| formula | symmetry | system | functional | result | measured |
|---|---|---|---|---|---|
| CoCuAl2 | P4/mmm | (110) surface, 4.0 Å film | r²SCAN | magnetic moment 0.31 Bohr magnetons per atom | - |
| wurtzite zinc sulphide | P6₃mc | - | GGA-PBE | atomic volume 20.6 Å³ per atom | volume = 19.81 Å³/atom (diffraction) |